Q: What does r2SCAN+D3 give for magnesium tetraboride (MgB4) (space group Pnma)?
A: The ν of the most intense IR absorption is 142 1/cm, the I_IR of the most intense line is 400 km/mol per formula unit, the total integrated infrared absorption intensity per unit volume is 33.22 km/mol per Å³, the IR intensity ratio I_max/ΣI is 27 % and the highest zone-centre vibrational wavenumber excluding the longitudinal-optical (LO) shift is 1149 1/cm.

Task: estimate the r2SCAN result for lithium aluminum selenide (LiAlSe2) (space group I-42d).
Answer: bulk modulus K 41 GPa

Task: estimate the r2SCAN result for Ba3B2S6 (space group C2/c).
Answer: shear modulus G 19 GPa and Young's modulus (Y) 47 GPa

Task: estimate the r2SCAN+rVV10 result for Al2BeN4Si (space group I-42m).
Answer: volumetric mass density 3.26 g/cm^3, formation energy ΔE_cp relative to the most competing phases 50 meV per atom and cohesive energy E_c 5.94 eV per atom

Task: estimate the r2SCAN+rVV10 result for CuGa3P2Se2(0 0 1) (space group P-4m2).
Answer: ionization potential (IP) 5.94 eV

Task: estimate the r2SCAN result for monoclinic GaAlO3 (space group C2/m).
Answer: shear modulus G 96 GPa and Young's modulus (Y) 246 GPa

Task: estimate the Meep, on r2SCAN with the gap of ABINIT's r2SCAN result for SrAgAs (space group P63/mmc) (gap: own, wavelength: 248, period: 100, width: 30, height: 150).
Answer: WGP ER (λ = 248 nm) 23.8 dB and WGP transmittance at 248 nm 44 %

Q: What does r2SCAN+rVV10 give for K2GeF6 (space group P63mc)?
A: The atomic volume is 14.0 A^3/atom.
In experiments on K2GeF6 (P-3m1), the volume is 14.13 Å³/atom (diffraction).

Q: What does r2SCAN give for Al2BaMg5 (space group Immm)?
A: The volumetric mass density is 2.47 g/cm^3, the formation energy ΔE_cp relative to the most competing phases is 20 meV per atom and the density of states at the Fermi energy is 0.39 per eV per atom.

Task: estimate the r2SCAN result for Ge2NiY (space group Cmcm).
Answer: lowest principal value of ρ_e-ph at 300 K from r2SCAN with any correction for spin-orbit interaction 21.64 uOhm cm

Q: What does r2SCAN with independent particles and HSE06's gap give for CsSb2F7 (space group C2/c) (gap: HSE06, wavelength: 589, thickness: 500)?
A: The polarization anisotropy of the absorption onset is 0.13 eV, the α at λ = 589 nm is 0.00 per μm, the theoretical maximum solar cell efficiency for a film 500 nm thick is 0.0 %, the independent-particle electronic dielectric constant is 2.62 and the reciprocal dispersive power is 41.4.

Task: estimate the r2SCAN with the coupling to phonons result for Al2Ge2Tm (space group P-3m1).
Answer: Sommerfeld constant from r2SCAN with any spin-orbit coupling correction included 4.09 mJ/(mol K²)